Simulation summary

Compound & Space group & System & Functional & Remark & Result & measured \\
\hline
Cs$_2$PdHg$_2$Cl$_8$ & No. 12 & - & PBEsol & without LO-TO splitting & ω$_{max}$(Γ) 338 cm⁻¹ & - \\
TiNb$_2$Ru$_4$Al & No. 166 & -2% biaxial strain parallel to (0001) & HSE06 & - & DOS within ~0.2 eV of E$_F$ 0.198 states/eV per atom; strain energy 17.09 meV per atom; mean in-plane normal stress in the tension-positive convention -9.691 GPa & - \\
C$_8$H$_6$N$_2$S$_6$ & No. 14 & at a pressure of 1 GPa & r²SCAN+D3(BJ) & - & hole effective mass m$_h$* harmonically averaged over directions 0.961 m0 & - \\
Pb$_2$FeNbO$_6$ & No. 225 & - & PBEsol & not the ground state & E$_{form}$ -1.76 eV atom⁻¹ & - \\
Fe5Pt4Ni & P4/mmm & -1.5% uniaxial strain along [001] & r²SCAN & - & cell volume per atom 13.4 Å³/atom & - \\
Hf2ReS3Se3 & Cm & - & SOGGA & doubtful: it includes the strain energy of another functional's geometry & E$_{form}$ -0.98 eV atom⁻¹ & - \\
scheelite-type NaO$_4$I & - & -0.5% biaxial strain parallel to (001) & PET-OMAD-S (machine-learned potential) & - & cell volume per atom 14.4 Å³/atom & unstrained NaO4I (I41/a): volume 14.18 Å³/atom (diffraction) \\
CsPdO$_6$I & No. 149 & - & SevenNet-l3i5 (machine-learned potential) & - & elastic constant C$_{44}$ 8.49 GPa; Voigt-Reuss-Hill Poisson ratio ν$_{VRH}$ 0.319; longitudinal wave speed c$_L$ in a polycrystal 3.646 km/s; shear sound speed (polycrystalline) 1.879 km/s; elastic-constant Debye temperature T$_D$ 237.1 K & - \\
Ge$_2$HfSiO$_8$ & No. 47 & cell parameters taken from Ge$_2$TiSiO$_8$ & HSE06 & - & calculated direct band gap 3.736 eV & - \\
ZnTe & No. 216 & +3.6% shear deformation between [110] and [001] & r²SCAN & - & calculated E$_{gap}$ 1.66 eV & unstrained ZnTe (F-43m): band gap 2.26 eV \\
C$_6$H$_2$B$_2$Cl$_2$Se$_4$ & No. 2 & -2% biaxial strain parallel to (001) & PET-OMAD-S+D3(BJ) (machine-learned potential) & - & strain energy 0.855 meV per atom; mean in-plane normal stress in the tension-positive convention -0.317 GPa & - \\
Ba2Y2O5 & C2/m & on the lattice of Ba2Sc2O5 & vdW-DF2 & - & calculated direct band gap 3.613 eV & - \\
ordered AlP$_{0.5}$As$_{0.5}$ & No. 31 & - & GFN1-xTB (tight binding) & - & lowest q = 0 optical phonon frequency ν$_{opt}$ (minus sign if imaginary) 49.58 cm⁻¹ & - \\
C$_4$H$_3$BrN$_2$ & No. 14 & - & rVV10 & - & hole effective mass m$_h$* harmonically averaged over directions 1.867 m0 & - \\
Ba$_2$Cd$_2$AsSbF$_2$ & No. 99 & - & HSE06 & - & calculated direct band gap 1.248 eV & - \\
ordered SrRhGe$_{0.5}$Si$_{0.5}$ & No. 99 & under biaxial strain of -3% in the (001) plane, other dimensions fixed & PET-OMat-S (machine-learned potential) & - & strain energy 22.15 meV per atom; mean in-plane normal stress in the tension-positive convention -4.952 GPa & - \\